monoclinic BaSrTi₂O₆ (Pm), (100) biaxial strain, ε = +1.6% / PBEsol / unit-cell edge length a: 3.898 Å / lattice constant b: 3.994 Å / length of lattice vector c: 8.039 Å / ρ: 5.529 g/cc / average distance from each atom to its closest neighbor: 2.073 Å / minimum first-shell distance around Ti: 1.824 Å
Mg3Sb2 (P-3m1), +0.8% uniaxial strain along [0001] / PBEsol / unit-cell edge length a: 4.548 Å / length of lattice vector c: 7.237 Å / ρ: 4.052 g/cc / average distance from each atom to its closest neighbor: 2.878 Å / minimum first-shell distance around Sb: 2.825 Å / distance from antimony to the furthest atom in its first coordination sphere: 3.087 Å [lab value: unstrained Mg3Sb2 (trigonal, P-3m1): a = 4.54, c = 7.23 Å; unstrained Mg3Sb2 (α, P-3m1): density 4.088 g/cm³]
rhombohedral Rb₂Li₂AsBr (R3m) / PBEsol / heat of formation: -0.7 eV atom⁻¹
orthorhombic Cu₃AsS₄ / LDA / cell volume per atom: 17 Å3/atom [lab value: volume 18.37 Å³/atom (diffraction)]
ordered Sb₂Se₁.₅Te₁.₅, nanosheet / LAK / theoretical minimum direct band gap: 1.068 eV
hexagonal ordered PdSe₀.₅Te₀.₅ (P-6m2), (11-20) biaxial strain, ε = +2% / PBEsol / theoretical energy band gap: 0.0 eV
Ga3Ge2 (P4/mbm) / optB88-vdW / electronic density of states near the Fermi level (within about 0.2 eV): 0.462 states/eV per atom
Li3In (I4/mmm), on the lattice of Li3Al / PET-MAD-S 1.6 (machine-learned potential) (remark: without LO-TO splitting) / highest-frequency Γ mode without LO–TO splitting: 396 cm⁻¹